Simulation summary

Compound & Symmetry & Case & Method & Remark & Volume per atom [Å³ per atom] & expt. \\
\hline
Li4AlGa3O8 & P1 & biaxially strained by +1.2% in the (001) plane & DFT (PBEsol) & - & 10.8 & - \\
PbAl2ZrO6 & I-42m & at 10 gigapascals & DFT (PBEsol) & - & 9.9 & - \\
Mg3Li2Au & P-3m1 & - & PET-OMat-S (machine-learned potential) & - & 18.3 & - \\
TaRuCo2 & P4/mmm & - & DFT (PBE) & - & 13.0 & - \\
NiCl2 & C2/m & - & rVV10 & not the ground state & 20.1 & NiCl2 (R-3m): volume = 20.31 Å³/atom (diffraction) \\
Ba2PbSnO6 & P4/mmm & +0.75% uniaxial deformation along [100] & MACE-MPA-0 (machine-learned potential) & - & 15.6 & - \\
LaScBr4Cl2 & Pm & - & DFT (r2SCAN) & - & 31.8 & - \\
Mo2Rh & Fm-3m & at 3 gigapascals & PET-OMat-S (machine-learned potential) & - & 17.6 & - \\
rock-salt VN & Fm-3m & - & DFT (PBE) & - & 8.7 & volume = 8.79 Å³/atom (diffraction) \\
Ag5InSnSb & Pmm2 & - & DFT-LDA & - & 18.9 & - \\
RuIrNi2Al4 & R-3m & - & DFT (PBE) & - & 13.0 & - \\
ordered Ta0.5Nb0.5P & Pmm2 & biaxially strained by -1% in the (010) plane & MACE-MPA-0 (machine-learned potential) & - & 15.3 & - \\
TlBiS2 (thallium bismuth disulfide) & R-3m & - & DFT (PBEsol) & - & 26.1 & volume = 26.59 Å³/atom (295 K, diffraction) \\
Li4Au2GePb & R3m & - & PET-OMAD-S (machine-learned potential) & - & 16.2 & - \\
YCl3 (yttrium trichloride) & P63/m & at 3 gigapascals & DFT (PBEsol) & - & 21.6 & YCl3 (C2/m) at ambient pressure: volume = 31.05 Å³/atom (diffraction) \\
rutile germanium(IV) oxide & - & Pnnm starting model & DFT (PBE) & - & 9.6 & volume = 9.23 Å³/atom (diffraction) \\
CuAl & P4/mmm & - & DFT (PBE) & - & 13.4 & CuAl (C2/m): volume = 14.03 Å³/atom (diffraction) \\
P2O2S & I4/mmm & - & DFT (PBEsol) & - & 11.4 & - \\
Ag6AsPO8 & P23 & at 4 gigapascals & PBE+D3 & - & 13.7 & - \\
PbCdTe2 & P4/mmm & - & DFT (PBEsol) & - & 30.3 & - \\
TiCoNiSi6 & P3m1 & - & DFT (PBE) & - & 14.3 & - \\
RuCoNiSi6 & P3m1 & +2% uniaxial deformation along [11-20] & DFT (PBE) & - & 13.9 & - \\
L11 NiCu & R-3m & at 1.5 gigapascals & MACE-MPA-0 (machine-learned potential) & - & 11.3 & - \\
molybdic anhydride-II & - & - & rev-vdW-DF2 & - & 12.8 & MoO3 (Pnma): volume = 12.69 Å³/atom (diffraction) \\
FeMnB2 & I-4m2 & - & MACE-MPA-0 (machine-learned potential) & - & 7.7 & - \\
Zr3WMo2N6 & P3m1 & at 20 GPa & DFT (PBE) & - & 10.6 & - \\
Sc3GaGe & Pm-3m & - & PBE+rVV10L & - & 25.0 & - \\
WMoS2Se2 & P3m1 & -1% uniaxial deformation along [11-20] & PBE+D3(BJ) & - & 18.4 & - \\
InSn & R-3m & - & DFT (PBE) & - & 28.4 & - \\
Ti3Ni3GeSi2 & P-62m & at 12 GPa & DFT (PBEsol) & - & 12.4 & - \\
Hf2ZrSiO8 & I-42m & - & DFT (PBEsol) & - & 10.5 & - \\
ordered Si0.5Ge0.5 & P63/mmc & - & AM05 & - & 17.4 & - \\